DFT results

TaMo$_2$ (Fd-3m) was studied in OFR2, where its density of states within about 0.4 eV of the Fermi level equals 0.957 states/eV per atom. CuMo$_{15}$N$_{16}$ (P3m1) was studied in PBEsol+DMFT, where its largest lasting moment of a d shell in the paramagnet equals 0.177 μB and its largest instantaneous moment of a d shell equals 1.678 μB. A (110) film of HfTi2Se (about 10 Å thick (on the ordered crystal's own axes), with Mo for the outermost Ti) was studied in HSE06, where its density of states within about 0.2 eV of the Fermi level equals 0.434 states/eV per atom. Within MACE-MPA-0 (machine-learned potential), the (100) surface of TiRh5Zn2 (I4/mmm) (7.8 Å film) is found to have a surface energy of 1.98 J/m2. The (110) surface of BaPdGa (P213) (9.6 Å film) was studied in vdW-DF3-opt2, where its work function equals 2.61 eV. A (11-20) slab of NaMgCuF$_6$ (P312) (t$_{film}$ = 10.3 Å) was studied in HSE06 (remark: doubtful: the run may have ended in a false, metastable or unconverged electronic or spin state), where its largest spin moment on one atom equals 1.302 μB. A (1 1 0) slab of Ti$_4$WRu$_3$ (P4/mmm) (t$_{film}$ = 4.3 Å) was studied in PBEsol, where its density of states within about 0.2 eV of the Fermi level equals 0.987 states/eV per atom. Within r2SCAN+D4, the (100) surface of GaAl4As5 (I-4m2) (8.0 Å film) is found to have a computed band gap of 1.46 eV. Within PBEsol, a B-on-C substitution (BC) (site 6 of 6) in GeSiC$_3$ (Cm) (1 in every 18 substituted) is found to have a density of states within about 0.4 eV of the Fermi level of 0.084 states/eV per atom. A neutral native Ca interstitial (Ca$_{\mathrm{i}}$) in Ca$_2$Pt$_4$Zn$_3$Ga (P-4m2) (pure-element reservoirs, 30-atom supercell) was studied in r2SCAN, where its formation energy equals 2.22 eV. Ag$_4$Ga$_3$ (Cm) was studied in PBEsol, where its computed band gap equals 0.00 eV. Within r2SCAN, Cl substituting for O (next to 1 Ru) in Ba3CaRu2O9 (P63/mmc) (1 in 18) (remark: not the ground state; doubtful: the moment doesn't fit the electron count, so bands are partly filled on this k-mesh) is found to have a computed gap between filled and empty levels of 0.000 eV. Within HSE06, the (111) surface of K2IrBr6 (Fm-3m) (5.9 Å film) (remark: doubtful: it includes the strain energy of another functional's geometry) is found to have a surface energy of 0.06 J/m2. Within PBEsol, neutral Ag on the Ga site (AgGa) in BaMg$_2$AgGa (I4mm) (pure-element reservoirs, 25-atom supercell) is found to have a formation energy of 0.25 eV. A neutral Si-site vacancy (VSi) (next to 3 Ni, 6 Si and 1 Ti) in Ti$_2$CoNi$_2$Si$_{10}$ (R-3m) (calculated in a cell of 45 atoms) was studied in PBEsol, where its density of states within about 0.4 eV of the Fermi level equals 0.356 states/eV per atom. Within r2SCAN, a (1 0 0) slab of YVO$_3$ (Pnma) (t$_{film}$ = 5.6 Å) is found to have a surface energy of 1.53 J/m2. Within PBE0, a neutral Zn-site vacancy (VZn) (site 1 of 3) in MgZnSe$_2$ (Cm) (calculated in a cell of 24 atoms) is found to have a computed widest gap near the Fermi level of 1.702 eV, a net spin moment of the cell of 1.999 μB and a largest spin moment on one atom of 0.379 μB. Neutral Hf on the Au site (HfAu) in HfPdAu$_2$ (Pmmn) (calculated in a cell of 32 atoms) was studied in r2SCAN, where its mean outward shift of the defect site's first shell of neighbours equals 0.004 Å and its largest shift of a host atom equals 0.176 Å. Within AM05, a P-on-Po substitution (PPo) in Ba$_2$CdPoO$_6$ (Fm-3m) (1 in every 4 substituted) (remark: doubtful: it includes the strain energy of another functional's geometry) is found to have a substitution energy of -2.78 eV. Ge$_2$Si$_5$C (Amm2) was studied in r2SCAN, where its density of states within about 0.4 eV of the Fermi level equals 0.072 states/eV per atom. Within PET-OMat-S (machine-learned potential), NbCr$_2$ (I4$_1$/amd) is found to have a volume of 14.0 Å³/atom. Measurements on NbCr2 (Fd-3m) find a volume of 14.13 Å³/atom (diffraction). Within r2SCAN, a (10-10) slab of BaAu$_5$ (P6/mmm) (t$_{film}$ = 8.0 Å) is found to have a computed band gap of 0.00 eV. Measurements on bulk BaAu5 (P6/mmm) find a band gap of 0 eV (a metal, no gap). Within WC, Y$_2$LuNi$_3$In$_3$ (Amm2) (remark: doubtful: it includes the strain energy of another functional's geometry) is found to have an energy of mixing from YNiIn and LuNiIn in the P-62m structure of 1.541 meV/atom. Rb3CrF6 (Fm-3m) was studied in r2SCAN+rVV10, where its largest spin moment on one atom equals 2.539 μB.